First-principles data

[HSE06] Li7O2N (space group R3m): volume per atom = 9.1 Å^3/atom
[r²SCAN+U] BaMnF4 (space group Cmc2_1): volume per atom = 15.9 Å^3/atom [measured: volume = 15.93 Å³/atom (255 K, diffraction)]
[r²SCAN] K2MgGeS4 (space group I-4): volume per atom = 26.3 Å^3/atom
[r²SCAN] Na2TiO3 (space group Cmc2_1): volume per atom = 14.4 Å^3/atom
[r²SCAN+D4] SbF5 (space group P-1): volume per atom = 14.0 Å^3/atom
[rev-vdW-DF2] NaHCl2 (space group P6_3/mmc): volume per atom = 23.6 Å^3/atom
[r²SCAN+rVV10] FrAgAt2 (space group P4/nmm): volume per atom = 45.3 Å^3/atom
[r²SCAN] U3O6F (space group P2_1/m): volume per atom = 12.4 Å^3/atom
[r²SCAN] BaFe4S5 (space group C2/m): volume per atom = 23.4 Å^3/atom
[GGA-PBE] Al2V4O13 (space group C2): volume per atom = 28.5 Å^3/atom
[r²SCAN] CsKCdO2 (space group P2_1/c): volume per atom = 21.2 Å^3/atom
[r²SCAN] KMg2Au3 (space group P6/mmm): volume per atom = 22.6 Å^3/atom
[r²SCAN+U] Rb3Co2O5 (space group P1): volume per atom = 22.1 Å^3/atom
[r²SCAN] TlBaLaCuO5 (space group P2_1): volume per atom = 14.9 Å^3/atom
[GGA-PBEsol] LiCaC2N (space group Cm): volume per atom = 12.6 Å^3/atom
[GGA-PBE] TmMg3 (space group R-3m): volume per atom = 24.8 Å^3/atom
[r²SCAN+U] Fe2O3 (space group Ibca): volume per atom = 10.4 Å^3/atom [measured: Fe2O3 (R-3c): volume = 10.06 Å³/atom (diffraction)]
[HSE06] CaWO4 (space group I-42m): volume per atom = 14.6 Å^3/atom [measured: CaWO4 (I41/a): volume = 13.03 Å³/atom (diffraction)]
[GGA-PBE] BaPd5 (space group P6/mmm): volume per atom = 19.8 Å^3/atom
[r²SCAN] CuMnCl4 (space group I-4): volume per atom = 27.3 Å^3/atom
[r²SCAN] CuSi4P3 (space group Pc): volume per atom = 18.4 Å^3/atom
[HSEsol] CsRbSn2I6 (space group Fm-3m): volume per atom = 46.6 Å^3/atom
[r²SCAN] AgMn4O8 (space group I4/m): volume per atom = 10.3 Å^3/atom
[r²SCAN+U] HgNi2O4 (space group I41/a): volume per atom = 11.2 Å^3/atom